Calculated properties

- trigonal Ag₂Ga₂S₃Te (P3m1), at 1 GPa: r²SCAN+D3(BJ) volume 23.0 Å³/atom
- tetragonal Na₃TaSe₄ (I4̄2m): r2SCAN lowest optical phonon at the zone centre (negative if imaginary) 34.05 cm⁻¹, mean electronic relative permittivity 3.594, long-wavelength refractive index (mean over directions) 1.896, birefringence (extraordinary less ordinary index) -0.015
- tetragonal WMo₂Pt (P4₂/mmc): r2SCAN density of states within about 0.2 eV of the Fermi level 0.891 states/eV per atom
- orthorhombic Ru₃RhAl₄ (Cmmm): PBEsol formation energy -0.76 eV/atom
- orthorhombic RhCdIn (Imma): MACE-MPA-0 (machine-learned potential) shear modulus (Hill average) 41.30 GPa, Young's modulus (Hill average) 105.2 GPa, highest zone-centre vibration of the computed cell 208.5 cm⁻¹, energy of mixing from RhIn2 and RhCd2 in the I4/mcm structure -27.69 meV/atom, Poisson's ratio (Hill average) 0.274, longitudinal speed of sound in a polycrystal 3.971 km/s
- orthorhombic GaInNAs (Pmn2₁): HSE06 computed band gap 0.00 eV
- monoclinic bismuth selenochloride (P2₁/m): rVV10 computed band gap 0.80 eV
- tetragonal Zr₂Au (I4/mcm): r²SCAN+SOC density of states within about 0.2 eV of the Fermi level 1.104 states/eV per atom
- orthorhombic disilver trioxide (Fdd2), -1% (100) biaxial strain: MACE-MPA-0 (machine-learned potential) volume 13.3 Å³/atom [experiment: unstrained Ag2O3 (Fdd2): volume = 12.36 Å³/atom (diffraction)]
- trigonal tellurium (P3₁21), shear strain of +3% between the [0001] and [11̄00] directions: HSE03 computed band gap 0.64 eV [experiment: unstrained Te (P3121): band gap = 0.33 eV (0 K)]
- Al3PAsSb (Imm2): LDA volume 23.4 Å³/atom
- orthorhombic YCu₃Si₂ (Cmmm): PET-MAD-S 1.6 (machine-learned potential) volume 14.6 Å³/atom